Computed values

* Ca1 Co1 N1 (space group P42/mmc): r2SCAN heat of formation -0.7 eV/atom
* ordered V2In0.5Al0.5C (space group P-6m2): r2SCAN heat of formation -0.5 eV/atom
* RbZnAs (space group P63/mmc): HSEsol heat of formation -0.5 eV/atom
* Ga2 Lu1 Pt1 (space group Cmcm), spin-paired calculation: PBE heat of formation -0.9 eV/atom
* Be2 Ce1 Co2 (space group I4/mmm): PBE heat of formation -0.1 eV/atom
* CuMnF4 (space group Pmc21): r²SCAN+rVV10 heat of formation -2.3 eV/atom
* Bi2HgO2Se2 (space group P-4m2): HSE06+D3 heat of formation -0.8 eV/atom
* K1 S3 Ta1 (space group P63mc): r²SCAN+rVV10 heat of formation -1.3 eV/atom
* UCoAs2 (space group P4/nmm): PBE heat of formation -0.6 eV/atom
* B3 Be1 Nb4 (space group Pmm2): r2SCAN heat of formation -0.7 eV/atom
* Ag1 O3 Ta1 (space group Cmcm): r²SCAN+rVV10 heat of formation -2.2 eV/atom
* Fe3 Mn1 O8 (space group C2/m): r2SCAN heat of formation -1.5 eV/atom
* Al3 C3 Pr1 (space group P63/mmc): r²SCAN+rVV10 heat of formation -0.3 eV/atom
* Fe1 Ni1 O6 Sr2 (space group Fm-3m): r2SCAN heat of formation -2.0 eV/atom
* C2 S1 Sr2 (space group P4/nmm): r2SCAN heat of formation -1.1 eV/atom
* Li3AlSe3 (space group Cm): HSE06 heat of formation -1.3 eV/atom
* B11 Ir2 Ta4 (space group P-3m1), spin-paired calculation: PBE heat of formation -0.5 eV/atom
* RbLiAu2S2 (space group Cmme): r²SCAN+rVV10 heat of formation -0.8 eV/atom
* Ba1 F6 U1 (space group C2): r2SCAN heat of formation -4.1 eV/atom
* Mn1 Ni1 O6 Sb2 (space group R3): PBE heat of formation -1.2 eV/atom
* Ga1 Pt3 (space group I4/mcm): PBE heat of formation -0.4 eV/atom [measured: Ga1 Pt3 (Pm-3m): formation enthalpy = -165 kJ/mol (powder, direct synthesis calorimetry at 1373 K)]
* AgMnInTe3 (space group Cm): r2SCAN heat of formation -0.4 eV/atom
* ordered Cs0.5K0.5PaSi2O7 (space group Amm2): r2SCAN heat of formation -3.2 eV/atom
* Ag2 Bi1 Se4 Y1 (space group Imma): r²SCAN+rVV10 heat of formation -0.9 eV/atom
* B3 Cu1 Li2 Ni3 (space group C222): r2SCAN heat of formation -0.3 eV/atom
* F5 Mo1 Pb1 (space group Amm2): r2SCAN heat of formation -2.5 eV/atom
* F4 O4 Pt3 (space group C2/m): r²SCAN+D4 heat of formation -0.9 eV/atom
* Br3 Cd1 Cs2 I1 (space group Cc): r2SCAN heat of formation -1.6 eV/atom
* CsNaBi3F11 (space group P1): PBE heat of formation -2.5 eV/atom
* B1 Co2 Ga2 Mn4 (space group I4/mmm): r2SCAN heat of formation -0.2 eV/atom
* CsSn2Cl5 (space group I4/mcm): r2SCAN heat of formation -1.5 eV/atom
* Ba1 Bi1 Br1 O2 (space group Cmmm): r²SCAN+rVV10 heat of formation -2.2 eV/atom